First-principles data

With HSE06, we obtain for ScPb2TaO6 [P4/mbm] (-1% uniaxial strain along [100]) a calculated energy gap of 2.87 eV.
With PBEsol, we obtain for PdS6Br2 [P-1] (-1% uniaxial strain along [001]) a calculated energy gap of 0.92 eV.
With PET-OMat-S (machine-learned potential), we obtain for Ga4AlB3As8 [Pmm2] a formation enthalpy of -0.07 eV atom⁻¹.
Calculations on Ti2AlN [P6_3/mmc] (+0.8% uniaxial strain along [0001]) with PET-OMat-S (machine-learned potential) yield an E_strain of 0.665 meV atom⁻¹ and a tension-positive uniaxial stress of 2.022 GPa.
With r2SCAN+D3(BJ)+SOC, we obtain for C6H8N2O2 [P2_1/c] a hole effective mass m_h* harmonically averaged over directions of 2.787 m_e.
Calculations on TiBi2ScO6 [R3] with r2SCAN yield a B_0 of 123 GPa.
Calculations on Mo6MnFeAl4C4 [Cm] with MACE-MPA-0 (machine-learned potential) yield an atomic volume of 12.5 Å³ per atom.
With PET-OMat-S (machine-learned potential), we obtain for Fe3Pt [P4/mmm] an energy relative to the P2/m phase of -12.33 meV atom⁻¹.
Calculations on Cs2CdPH [P2_1/m] with PBEsol yield an atomic volume of 31.6 Å³ per atom.
With r2SCAN, we obtain for MgNiGa [I4mm] an elastic tensor component C13 of 65.27 GPa, an elastic tensor component C33 of 108.3 GPa, an elastic tensor component C44 of 79.69 GPa, a Poisson's ratio ν_H in the Hill approximation of 0.270, a polycrystalline longitudinal sound velocity of 5.125 km s⁻¹ and a v_t (polycrystal) of 2.875 km s⁻¹.
Calculations on Ir3Rh3Pt2Al8 [Fmm2] (Fmm2 order with 43% unlike pairs) with HSE06 yield a calculated energy gap of 0.00 eV.
Calculations on Ti2V2C3 [R3m] (+2% biaxial strain in the (0001) plane) with PBEsol yield an atomic volume of 10.6 Å³ per atom.
Calculations on Hf2NbSe3Te3 [P3m1] (-2% biaxial strain in the (0001) plane) with MS-PBEl yield a density of states N(E) averaged over approximately E_F ± 0.2 eV of 0.438 states/eV per atom.
With PBEsol, we obtain for ScBiO3 [P-3m1] an electron effective mass m* of 0.58 m_e.
Calculations on SrAl2S4 [I422] with LDA yield an atomic volume of 22.0 Å³ per atom.
With PET-OMAD-S (machine-learned potential), we obtain for KAsN2 [Fd-3m] a B_0 of 88 GPa.
With CAM-B3LYP, we obtain for orthorhombic CaZrO3 [Pnma] (+1.6% uniaxial strain along [010]) a calculated energy gap of 8.89 eV.
With r2SCAN, we obtain for Hf4BC3 [Pm-3m] an atomic volume of 12.8 Å³ per atom.
With HSE06, we obtain for KMgBiI6 [P312] a calculated minimum direct band gap of 3.624 eV and a hole effective mass m_h* harmonically averaged over directions of 2.702 m_e.
Calculations on Cr2Au5Si [Pbam] with r2SCAN (remark: not the ground state) yield a magnetic moment of 0.96 μ_B/atom.
Calculations on Sr4Bi3SbO14 [C2/m] with SevenNet-l3i5 (machine-learned potential) yield a B_0 of 102 GPa.
Calculations on rock-salt YN [Fm-3m] (-1.6% biaxial strain in the (110) plane) with revM06 yield an atomic volume of 14.4 Å³ per atom. In the lab, unstrained YN (Fm-3m) shows a volume of 14.65 Å³/atom (diffraction).
With PBEsol, we obtain for Cu3AsS4 [P-43m] (+1% uniaxial strain along [001]) an atomic volume of 17.9 Å³ per atom. When unstrained Cu3AsS4 (Pmn21) is measured, the volume is 18.37 Å³/atom (diffraction).
With GLLB-SC, we obtain for ordered In0.75Ga0.25P [Amm2] (+0.75% biaxial strain in the (001) plane) a hole effective mass m_h* harmonically averaged over directions of 0.193 m_e.